| formula | space group | observed | functional | static refractive index n(0) | high-frequency dielectric constant ε∞ | index of refraction at 589 nm | Δn (long-wavelength limit) | birefringence (λ = 589 nm) | Abbe coefficient |
|---|---|---|---|---|---|---|---|---|---|
| strontium metaborate (SrB₂O₄) | Cc | SrB2O4 (Pbcn): refractive index 1.65 (powder, at 589 nm, middle principal value, grain immersion) | r2SCAN shifted to the HSE06 gap | 1.65 | 2.74 | 1.67 | 0.032 | 0.032 | 78 |